First-principles data

With AFQMC on the volume (with the RPA's size correction and r2SCAN's curve), we obtain for TlAsTeO6 (#149) a volume from auxiliary-field quantum Monte Carlo of 15.29 Å^3/atom and an auxiliary-field QMC bulk modulus B of 54 GPa.
Calculations on rock-salt BaTe (#225) with AFQMC on the volume (with the RPA's size correction and r2SCAN+rVV10's curve) yield a volume from auxiliary-field quantum Monte Carlo of 43.10 Å^3/atom and an auxiliary-field QMC bulk modulus B of 32 GPa. Experiment gives it a volume of 42.62 Å³/atom (diffraction) and a bulk modulus of 35.8 GPa.
With AFQMC on the volume (with the RPA's size correction and r2SCAN+rVV10's curve), we obtain for K2AlF5 (#123) a volume from auxiliary-field quantum Monte Carlo of 16.02 Å^3/atom and an auxiliary-field QMC bulk modulus B of 29 GPa. In the lab, K2AlF5 (P4/mmm) shows a volume of 16.45 Å³/atom (diffraction).
With AFQMC on the volume (with the RPA's size correction and r2SCAN+rVV10's curve), we obtain for B2S2O9 (#5) a volume from auxiliary-field quantum Monte Carlo of 10.66 Å^3/atom.